Simulation summary

evGW0@r²SCAN run on sodium diselenide (space group R3m) finished: theoretical band-gap energy = 2.40 eV
LDA run on Pt₃Co₃Mo₂CrTa₃ (space group P1̄) finished: theoretical band-gap energy = 0.00 eV
OFR2 run on MnNi2 (space group Fd-3m) (remark: not the ground state) finished: theoretical band-gap energy = 0.00 eV
r2SCAN run on Mg₂Sr₂SiGe (space group P4mm), -0.75% uniaxial strain along [110] finished: theoretical band-gap energy = 0.00 eV
HSE03 run on CuPd₂Sc₃ (space group P4/mmm) finished: theoretical band-gap energy = 0.00 eV
HSE06 run on HfSe2 (space group P21/c) finished: theoretical band-gap energy = 1.25 eV [experiment: HfSe2 (P-3m1): band gap = 1.24 eV (300 K, transmittance and thermoreflectance)]
LAK run on Zn₄SSe₂Te (space group R3m) finished: theoretical band-gap energy = 1.21 eV
TASK run on ZnMg₂As₂ (space group P3m1) finished: theoretical band-gap energy = 1.77 eV
vdW-DF run on K2NiF4-type ZrBa₂O₄, -1% uniaxial strain along [100] finished: theoretical band-gap energy = 3.14 eV
HSE06 run on Zr₂Si₂TeSe (space group P4mm), +2% biaxial strain in the (110) plane finished: theoretical band-gap energy = 0.00 eV
PBEsol run on K4CdP2 (space group R-3m), on the lattice of K4CdAs2 finished: theoretical band-gap energy = 0.72 eV
PBEsol+DMFT run on Ca2Au2CoNiP4 (space group C222) finished: theoretical band-gap energy = 0.00 eV
r2SCAN run on NbV₂CN₂ (space group Imm2) finished: theoretical band-gap energy = 0.00 eV
HSE06 run on Rb₂H₂Te (space group C2/c) finished: theoretical band-gap energy = 3.88 eV
SCAN+rVV10 run on ZnCuMg (space group I4mm) finished: theoretical band-gap energy = 0.00 eV
r2SCAN run on germanium finished: theoretical band-gap energy = 0.36 eV
M11 run on molybdenum dinitride (space group P6̄m2), +2.25% biaxial strain in the (0001) plane finished: theoretical band-gap energy = 4.79 eV
DD-r²SCANH run on AlGa₂InP₄ (space group Amm2) finished: theoretical band-gap energy = 2.00 eV
HSE06 run on BiAlZn₂O₆ (space group R3), -3% biaxial strain in the (11-20) plane finished: theoretical band-gap energy = 2.48 eV
CAM-B3LYP run on SnAg₂BeSe₄ (space group I4̄) finished: theoretical band-gap energy = 4.03 eV
HSE06 run on BiSb₃O₂Se₄ (space group Cm) finished: theoretical band-gap energy = 0.96 eV
PBEsol run on sodium nitrite (space group Imm2) finished: theoretical band-gap energy = 2.42 eV [experiment: optical gap = 3.22 eV (77 K, optical absorption onset)]
HSE06 run on AgPdScY (space group Amm2) finished: theoretical band-gap energy = 0.00 eV
HSE06 run on Al₂Hf₃ZrC₂ (space group P3m1), on the lattice of ZrNb3Al2C2 finished: theoretical band-gap energy = 0.00 eV
PBEsol run on GaCuC₄PN₃ (space group R3m) finished: theoretical band-gap energy = 3.10 eV
r²SCAN0 run on In₅As₂Sb₃ (space group R3m) finished: theoretical band-gap energy = 0.60 eV [experiment: InAs0.4Sb0.6 (alloy, F-43m): optical gap = 0.1 eV (298 K, approximate composition of gap minimum; may be raised by Moss-Burstein shift, optical absorption)]
HSE06 run on LiNa₃Se₂ (space group P4̄m2) finished: theoretical band-gap energy = 3.21 eV
HISS run on GaInPSb (space group P3m1), +6.75% shear strain between [0001] and [1-100] finished: theoretical band-gap energy = 0.90 eV
HSE06 run on fluorite-type Sn₂Pt, -1.2% biaxial strain in the (110) plane finished: theoretical band-gap energy = 0.00 eV
TM run on CsCl-type ZnRh finished: theoretical band-gap energy = 0.00 eV
PBEsol run on Mg₃PBrI₂ (space group Pm) finished: theoretical band-gap energy = 2.12 eV
r²SCAN-L run on PdBaSb (space group P6̄m2) finished: theoretical band-gap energy = 0.00 eV